1. strontium titanium lead oxide (Sr2TiPbO6) (P4/mmm): MACE-MPA-0 (machine-learned potential) incompressibility 131 GPa
2. TaSiC2 (P63mc): PET-MAD-S 1.6 (machine-learned potential) incompressibility 206 GPa
3. ZrAs (Fm-3m): PBE incompressibility 119 GPa
4. wurtzite Si0.5Ge0.5: LDA incompressibility 86 GPa
5. zincblende CdS: PBEsol incompressibility 61 GPa; vs measured: CdS (P63mc): bulk modulus = 61.5 GPa
6. wurtzite InN (P63mc): LDA incompressibility 144 GPa; vs measured: bulk modulus = 125.5 GPa (wurtzite, fitted with unusually high pressure derivative 12.7, angle-dispersive X-ray diffraction)
7. ordered MgSn0.5Ge0.5N2 (Pc): PET-MAD-S 1.6 (machine-learned potential) incompressibility 138 GPa
8. ZrGeO4 (Cmmm): SevenNet-l3i5+D3(BJ) (machine-learned potential) incompressibility 213 GPa; vs measured: ZrGeO4 (I41/a): bulk modulus = 238 GPa
9. ordered Sc0.5In0.25Al0.25N (R3m), 30% unlike-species pairs, R3m ordering: PET-MAD-S 1.6 (machine-learned potential) incompressibility 212 GPa
10. Nb4Zn3Al6Si3 (Pmm2): PET-OMat-S (machine-learned potential) incompressibility 129 GPa
11. Zn3STe2 (I-4m2): Stillinger-Weber (force field) incompressibility 77 GPa
12. zincblende MgSe: MACE-MPA-0 (machine-learned potential) incompressibility 50 GPa; vs measured: MgSe (Fm-3m): bulk modulus = 62.8 GPa (powder, energy-dispersive X-ray diffraction under pressure)